First-principles data

| compound | symmetry | case | functional | remark | result | measured |
|---|---|---|---|---|---|---|
| tetragonal Fe4Ge | I4/m | (110) surface plane, 8.7 Å film | PBEsol+DMFT | - | calculated band gap 0.00 eV | - |
| monoclinic Cu2HfSe3 | P2_1/m | - | PET-MAD-S 1.6 (machine-learned potential) | - | formation energy -0.84 eV per atom | - |
| monoclinic BaZrWN4 | P2_1/m | - | PBEsol | - | volume 16.6 Å³ per atom | - |
| trigonal AcScTeO6 | P312 | (11-20) surface plane, 5.4 Å film | EV93 | - | ionization energy 6.15 eV | - |
| trigonal K3Ta2PbO9 | P-3m1 | barium on the potassium site (Ba(K)) (site 1 of 2), 1 in 6 | vdW-DF-cx | doubtful: it includes the strain energy of another functional's geometry | substitution energy -4.66 eV | - |
| Sc6AsSe5 | C2/m | - | PBEsol | - | density of states within about 0.4 eV of the Fermi level 0.531 states/eV per atom | - |
| monoclinic ZrNbNO3 | P2_1 | (100) surface plane, 5.0 Å film | HSE06 | - | mean distance to the nearest neighbour 1.945 Å; distance between the film's outermost nuclei 4.248 Å; shortest distance between two atoms 1.835 Å | - |
| orthorhombic Y2Au | Pnma | (001) surface plane, 13.3 Å film | r2SCAN | - | surface energy 1.17 J/m² | - |
| hexagonal NbMoSe2Te2 | P-6m2 | bismuth on the tellurium site (Bi(Te)), 1 in 8 | rev-vdW-DF2 | doubtful: the cell may not be fully relaxed | density of states within about 0.4 eV of the Fermi level 0.621 states/eV per atom | - |
| tetragonal LaScPd2 | P4/mmm | neutral lanthanum-on-palladium antisite (La(Pd)), 32-atom cell | r2SCAN | - | mean outward shift of the defect site's first shell of neighbours 0.067 Å; largest shift of a host atom 0.221 Å | - |
| hexagonal SiO2 | P6_322 | rhenium on the silicon site (Re(Si)), 1 in 12 | SCAN+rVV10 | doubtful: it includes the strain energy of another functional's geometry | substitution energy 8.91 eV | - |
| hexagonal Mn4GaC2As | P-6m2 | - | PET-OMat-S (machine-learned potential) | - | shear modulus (Hill average) 61.35 GPa; Young's modulus (Hill average) 165.6 GPa; elastic constant C11 289.0 GPa; elastic constant C12 146.2 GPa; elastic constant C13 139.8 GPa; elastic constant C33 232.3 GPa | - |
| trigonal Ga7AlN6As2 | P3m1 | silicon on the gallium site (Si(Ga)) (site 4 of 7), 1 in 21 | PBEsol | - | substitution energy 0.27 eV | - |
| Cu2Sb-type MnAlGe | P4/nmm | gallium on the germanium site (Ga(Ge)), 1 in 8 | r2SCAN | - | density of states within about 0.4 eV of the Fermi level 0.337 states/eV per atom; spin polarisation near the Fermi level 23.38 %; net spin moment of the cell 18.05 μB; largest spin moment on one atom 2.498 μB | - |
| tetragonal VPt9Pd2 | P4/mmm | iron on the vanadium site (Fe(V)), 1 in 4 | r2SCAN | doubtful | density of states within about 0.4 eV of the Fermi level 1.218 states/eV per atom; spin polarisation near the Fermi level 1.19 %; net spin moment of the cell 6.781 μB; largest spin moment on one atom 3.584 μB | - |
| orthorhombic Ca7Sn2GeN2 | Cmmm | neutral calcium vacancy (V(Ca)) (site 2 of 4), 24-atom cell | PBEsol | - | density of states within about 0.4 eV of the Fermi level 0.359 states/eV per atom | - |
| orthorhombic Co2Te2ClBr | Pmm2 | neutral tellurium vacancy (V(Te)) (site 2 of 2), 24-atom cell | r2SCAN+rVV10 | - | mean outward shift of the defect site's first shell of neighbours 0.211 Å; largest shift of a host atom 0.345 Å | - |
| tetragonal Ti6CoCu | I4/mmm | (100) surface plane, 8.4 Å film | PBEsol | - | density of states within about 0.2 eV of the Fermi level 1.296 states/eV per atom | - |
| tetragonal Ag2HgO4 | I4_1/a | neutral oxygen vacancy (V(O)), 28-atom cell | r2SCAN | - | mean outward shift of the defect site's first shell of neighbours -0.177 Å; largest shift of a host atom 0.338 Å | - |
| orthorhombic Sr2PdCu3Sn4 | C222 | lanthanum on the strontium site (La(Sr)), 1 in 6 | EV93 | - | density of states within about 0.4 eV of the Fermi level 0.452 states/eV per atom | - |
| rhombohedral BaScB2O6 | R-3 | neutral barium vacancy (V(Ba)), 40-atom cell, from the pure elements | PBEsol | - | formation energy 10.36 eV | - |
| monoclinic Ag4TeSe3S2 | Cm | - | PBEsol | - | density of states within about 0.4 eV of the Fermi level 0.383 states/eV per atom; energy of mixing from Ag2Te2S and Ag2Se2S in the C2/m structure -5.813 meV/atom | - |
| cubic PuRh3 | Pm-3m | (111) surface plane, 6.8 Å film | PBEsol | - | density of states within about 0.2 eV of the Fermi level 4.138 states/eV per atom | - |
| rhombohedral Fe2O3 | R-3c | ruthenium on the iron site (Ru(Fe)), 1 in 16 | HSE06 | doubtful: the cell isn't fully relaxed | density of states within about 0.4 eV of the Fermi level 0.001 states/eV per atom; net spin moment of the cell 16 μB; largest spin moment on one atom 0.960 μB | - |
| monoclinic LaVO4 | P2_1/c | titanium on the lanthanum site (Ti(La)), 1 in 4 | vdW-DF-C09 | - | net spin moment of the cell 1 μB; largest spin moment on one atom 0.401 μB | - |
| tetragonal Ca5Pd4Ag | P4/mmm | (101) surface plane, 6.9 Å film | r2SCAN | - | work function 3.20 eV | - |
| Zr2N | P-3m1 | - | PBEsol | - | volume 16.0 Å³ per atom | - |
| rhombohedral Ag3AuIn4O8 | R-3m | - | r2SCAN | doubtful | hole mass (harmonic mean over directions) 0.810 m_e | - |
| monoclinic SrSn5Te6 | C2/m | aluminum on the tin site (Al(Sn)) (site 3 of 3), 1 in 15 | r2SCAN | doubtful | substitution energy 0.50 eV | - |
| RuNi2Cu | P4/mmm | - | LDA | - | elastic Debye temperature 499.5 K | - |
| monoclinic Na2GeSe3 | P2_1/c | bromine on the selenium site (Br(Se)) (site 2 of 3), 1 in 24 | PBE0 | - | calculated widest gap near the Fermi level 1.829 eV; calculated gap between filled and empty levels 1.829 eV; net spin moment of the cell 1 μB; largest spin moment on one atom 0.227 μB | undoped Na2GeSe3 (P21/c): band gap 2.6 eV (absorption edge in optical transmission) |
| tetragonal Zr2CoAl8 | P4/mmm | neutral native zirconium interstitial (Zr(i)), 33-atom cell, from the pure elements | PBEsol | - | formation energy 1.59 eV | - |